DFT results

SrCaZn2As3 (space group P-1, #2), neutral antisite zinc on the arsenic sublattice (Zn(As)) (7-fold site), 28-site supercell / DFT-r2SCAN / mean outward shift of the defect site's first shell of neighbours: 0.008 Å / largest shift of a host atom: 0.194 Å
ordered In0.6Ga0.4P (space group C2, #5) / DFT-r2SCAN / shortest distance between two atoms: 2.364 Å
ScV2Ga4 (space group I4/mmm, #139), neutral gallium vacancy defect (Va(Ga)), 28-site supercell / DFT-HSE06 / density of states within about 0.4 eV of the Fermi level: 0.439 states/eV per atom
Ti3MoN2 (space group C2/m, #12) / PET-MAD-S 1.6 (machine-learned potential) / shear modulus (Hill average): 97.72 GPa / Young's modulus (Hill average): 253.6 GPa / Poisson's ratio (Hill average): 0.298 / longitudinal speed of sound in a polycrystal: 7.503 km/s / transverse speed of sound in a polycrystal: 4.026 km/s / elastic Debye temperature: 580.1 K
RbKCa2Sb2 (space group P4mm, #99), barium substituting for rubidium (Ba(Rb)), on 1 of 4 sublattice sites / DFT (LDA) / substitution energy: 0.0 eV
Y2Pt5Cu5 (space group Pmmm), neutral Cu-on-Y antisite (18-fold site), 24-atom cell / DFT-r2SCAN / density of states within about 0.4 eV of the Fermi level: 0.422 states/eV per atom
Ti2CO, (110) film, about 8 Å thick, with Ni for the outermost Ti / rev-vdW-DF2 / work function: 5.4 eV
Ru2GeSn (space group P4/mmm), (110) surface, 4.4 Å film / DFT-PBEsol / surface energy: 1.5 J/m²
Ag2InGaSe2Te2 (space group C2, #5), (100) surface plane, 15.6 Å thin film / DFT-r2SCAN / surface energy: 0.5 J/m²
PtSn2 (space group P2_1/c, #14) / DFT-PBEsol / volume: 23 Å³ per atom [measured: PtSn2 (Fm-3m): volume 22.19 Å³/atom (diffraction)]
Nb3Pd (space group Cmmm, #65), (010) surface plane, 6.6 Å thin film / DFT-HSE06 (remark: doubtful: it includes the strain energy of another functional's geometry) / surface energy: 2.3 J/m²
SrCaNiZn (space group R3m, #160), neutral antisite zinc on the nickel sublattice (Zn(Ni)), 28-site supercell / DFT-r2SCAN / density of states within about 0.4 eV of the Fermi level: 0.673 states/eV per atom
zinc blende MgSe (space group F-43m, #216), tungsten substituting for magnesium (W(Mg)), on 1 of 27 sublattice sites / DFT-PBEsol / substitution energy: 6.4 eV
Hf2VS2Se4 (space group Cm, #8) / vdW-DF2 / net moment: 0.1 μB per atom
Ta3Ag2, (110) film, ~7 Å thick, outermost Ag replaced by Au / HSE12s / theoretical band gap: 0.0 eV
ordered Ta0.75Nb0.25Ni (space group I4mm, #107) / MACE-MPA-0 (machine-learned potential) / volume: 15 Å³ per atom
ordered In0.25Ga0.75Sb (space group Pm, #6), neutral antisite antimony on the indium sublattice (Sb(In)), 32-atom supercell, referenced to the pure elements / DFT-PBEsol (remark: doubtful) / defect formation energy: 1.2 eV
LuPtSn (space group P-62m), (10-10) surface, 6.4 Å film / HISS / theoretical band gap: 0.0 eV
IrCu3 (space group P4/nmm, #129) / PET-OMat-S (machine-learned potential) / bulk modulus: 172 GPa
Ra2YOsO6 (space group Fm-3m, #225), selenium substituting for oxygen (Se(O)), on 1 of 18 sublattice sites / DFT-HSE06 (remark: not the ground state; doubtful: it includes the strain energy of another functional's geometry) / substitution energy: 4.6 eV
V5WRu4 (space group P4/mmm, #123), (110) surface plane, 4.2 Å thin film / r2SCAN+SOC (remark: doubtful) / density of states within about 0.2 eV of the Fermi level: 0.925 states/eV per atom
In2GaAlP4 (space group Amm2, #38), silicon substituting for phosphorus (Si(P)) (next to 2 Ga and 2 In), on 1 of 24 sublattice sites / MACE-MPA-0 (machine-learned potential) / substitution energy: 1.3 eV
CuSeO4 (space group P-1, #2), nitrogen substituting for oxygen (N(O)) (site 2 of 4), on 1 of 24 sublattice sites / DFT-PBEsol / net spin moment of the cell: 5 μB / largest spin moment on one atom: 0.609 μB
Ca6Pt5Ag, (010) film, film thickness ~7 Å, {110}-oriented with respect to the parent cubic axes, Mg in place of the outermost Ca / DFT-PBEsol / mean distance to the nearest neighbour: 2.804 Å / height between the outermost atoms: 4.509 Å / distance from a replaced site to the nearest atom of the rest of the film: 2.802 Å
C54 TiGe2 (space group Fddd) / SevenNet-0 (machine-learned potential) / energy of formation: -0.5 eV per atom
Mo2Al (space group P-3m1, #164), (10-11) surface plane, 4.4 Å thin film / r2SCAN+SOC (remark: doubtful: it includes the strain energy of another functional's geometry) / surface energy: 2.5 J/m²
La2PdAu3Ge4 (space group C222, #21), cadmium substituting for gold (Cd(Au)) (4-fold site), on 1 of 9 sublattice sites / DFT-PBEsol / lattice constant a: 6.198 Å / lattice constant b: 6.215 Å / lattice constant c: 10.53 Å / mean distance from the doped site to its 4 nearest neighbours: 2.640 Å / change in volume per atom: 0.574 %
BaBS3 (space group P1, #1) / revTPSS / theoretical widest gap near the Fermi level: 1.989 eV / theoretical gap between filled and empty levels: 1.989 eV
ScAgS2 (space group P3m1) / WC / theoretical band gap: 1.5 eV
RhPoAt (space group C2/m), sheet, 2 layers / rev-vdW-DF2 / electron affinity: 4.0 eV
PtSbTe (space group P2_13, #198), (001) surface plane, 13.1 Å thin film / r2SCAN+SOC / density of states within about 0.2 eV of the Fermi level: 0.310 states/eV per atom
In5Al3As2Sb6 (space group Pm, #6), selenium substituting for antimony (Se(Sb)) (site 1 of 6), on 1 of 12 sublattice sites / DFT-r2SCAN (remark: doubtful) / substitution energy: -0.2 eV